Computed values

Compound	Space group	Functional	Cell volume per atom [Å3/atom]	lab value
BaAl2O4	P6_322	SOGGA11	15.7	volume = 14.82 Å³/atom (diffraction)
Mg4Sc5Al	P4/mmm	DFT-PBEsol	21.8	-